DFT results

Calculations on Hg4ZnMgS5Se in Cm with DFT (PBEsol) yield an average volume per atom of 24 Å³ per atom.
Calculations on SnNaAs in P3m1 with r2SCAN meta-GGA yield an average volume per atom of 28 Å³ per atom.
Calculations on Al4PN2Sb in P-4m2 with PBEsol+D3(BJ) yield an average volume per atom of 16 Å³ per atom.
Calculations on TiAg2Li2Se4 in C222 with rMS-RPBEl yield an average volume per atom of 28 Å³ per atom.
Calculations on Al2ZnPtCa in I4mm with SevenNet-l3i5 (machine-learned potential) yield an average volume per atom of 20 Å³ per atom.
With r2SCAN meta-GGA, we obtain for SnHgCuAuS4 in I-4 an average volume per atom of 23 Å³ per atom.
Calculations on AlNb2WC2 in P3m1 with DFT (PBEsol) yield an average volume per atom of 13 Å³ per atom.
With r2SCAN meta-GGA, we obtain for Hf4CO3 in Pm-3m an average volume per atom of 12 Å³ per atom.
Calculations on In2AgAsTe2 in I-4m2 with HSE06 hybrid DFT yield an average volume per atom of 32 Å³ per atom.
With N12, we obtain for AgSnSeF in P4/nmm an average volume per atom of 19 Å³ per atom.
Calculations on Pt3S2 in R32 with r2SCAN meta-GGA yield an average volume per atom of 17 Å³ per atom.
Calculations on Pb2TeI2 in R-3m with rVV10 yield an average volume per atom of 40 Å³ per atom.
With HISS, we obtain for Zn3AgIr2 in Cmmm an average volume per atom of 14 Å³ per atom.
Calculations on SrBaRb2Sb2 in P-4m2 with HSE06 hybrid DFT yield an average volume per atom of 47 Å³ per atom.
With DFT (PBEsol), we obtain for MgLiBN2 in I-4m2 an average volume per atom of 13 Å³ per atom.
Calculations on Ru2RhAl3 in Cmmm with PET-OMat-S (machine-learned potential) yield an average volume per atom of 14 Å³ per atom.
With r2SCAN meta-GGA, we obtain for MgZn3Te4 in P3m1 an average volume per atom of 30 Å³ per atom.
Calculations on MgHgSe2 in Pmn21 with SCAN+rVV10 yield an average volume per atom of 25 Å³ per atom.
Calculations on Nb2CSe2 in C2/m with r2SCAN+D3(BJ) yield an average volume per atom of 17 Å³ per atom.
With PET-MAD-S 1.6 (machine-learned potential), we obtain for LaHS2 in P21/m (-1% uniaxial strain along [100]) an average volume per atom of 22 Å³ per atom.
Calculations on wurtzite MgS in P63mc with PET-OMAD-S (machine-learned potential) yield an average volume per atom of 23 Å³ per atom. When MgS (Fm-3m) is measured, the volume is 17.61 Å³/atom (diffraction).
With HSE06 hybrid DFT, we obtain for Cu5In in C2/m (-3% biaxial strain in the (001) plane) an average volume per atom of 13 Å³ per atom.
With PET-OMat-S (machine-learned potential), we obtain for Mg2Hg2S3Se in R3m an average volume per atom of 26 Å³ per atom.
Calculations on Bi2Se2IBr in Pm with PET-OMat-S+D3(BJ) (machine-learned potential) yield an average volume per atom of 33 Å³ per atom.
With TM, we obtain for AgPd2Sc in P4/mmm an average volume per atom of 16 Å³ per atom.
Calculations on rock-salt NaBr (at 3 GPa) with r2SCAN meta-GGA yield an average volume per atom of 24 Å³ per atom. As measured, NaBr (Fm-3m) at ambient pressure has a volume of 26.65 Å³/atom (305 K, diffraction).
With DFT (PBEsol), we obtain for Ru4HfSi3 in Im-3m an average volume per atom of 13 Å³ per atom.
Calculations on Al2In2PSb3 in P-4m2 with DFT-LDA yield an average volume per atom of 29 Å³ per atom.
Calculations on Ge7SSe5Te in R3m with r2SCAN meta-GGA (remark: doubtful: it relaxed to a cell whose proportions differ from the given one's by over 8%) yield an average volume per atom of 24 Å³ per atom.
With SCAN+rVV10, we obtain for PdBaO3 in P63mc an average volume per atom of 15 Å³ per atom.
With PET-OMAD-S (machine-learned potential), we obtain for WZr2N in P63/mmc an average volume per atom of 16 Å³ per atom.
Calculations on TaLaPb2O6 in R-3 with r2SCAN+rVV10 yield an average volume per atom of 15 Å³ per atom.